Formula; Space group; Case; Functional; Remark; Result; experiment
beta-GaS; P63/mmc; -; DFT-LDA; -; lowest ω_opt(Γ) (< 0 if imaginary) 25.38 cm-1; -
Co3Si; P63/mmc; +3% biaxial strain in the (10-10) plane; PET-MAD-S 1.6 (machine-learned potential); -; atomic volume 10.5 Å³ per atom; -
hexagonal CaPtP; P6_3/mmc, no. 194; -; revTPSS; doubtful: it includes the strain energy of another functional's geometry; formation energy per atom -1.05 eV per atom; -
hexagonal TaNb2Sn3Se6; P-62m, no. 189; -; GGA-PBEsol; -; calculated Eg 0.00 eV; -
Ba2Ca2Ag4As3P; Cm; -; HISS+SOC; doubtful; me* 0.56 m_e; -
rhombohedral Ni6InSn5; R32, no. 155; -; r²SCAN+rVV10; -; atomic volume 16.8 Å³ per atom; -
rhombohedral BeCd2Zn2Te5; R3m, no. 160; -; GGA-PBEsol; -; "elastic tensor component C13 30.16 GPa; elastic tensor component C33 92.60 GPa; elastic tensor component C44 16.69 GPa; νH 0.317; polycrystalline longitudinal sound velocity 3.576 km/s; vt (polycrystal) 1.853 km/s"; -
Mg3Hf3Cu3ZnIn2; Imm2; -; GGA-PBEsol; -; "crystal density 8.631 g/cc; ⟨dNN⟩ 2.772 Å; a 4.623 Å; unit cell dimension b 13.86 Å; cell length c 6.570 Å; average distance between Zn and its 8 nearest neighbours 2.754 Å"; -
BaCN2; R-3m; +1% biaxial strain in the (0001) plane; LC-ωPBE; -; calculated Eg^dir 10.30 eV; -
orthorhombic ZrGeO4 (zirconium germanate); Cmmm, no. 65; (010) biaxial strain, ε = -1.5%; mBEEF; -; calculated Eg^dir 2.194 eV; -
tetragonal SrLaCo2N2; P-4m2, no. 115; -; GGA-PBEsol; -; lowest ω_opt(Γ) (< 0 if imaginary) 97.08 cm-1; -
kesterite-type CZTSe; -; -; PET-OMat-S (machine-learned potential); without LO-TO splitting; ω_max(Γ) 210 cm-1; highest zone-centre phonon = 236 cm⁻¹ (powder, Raman)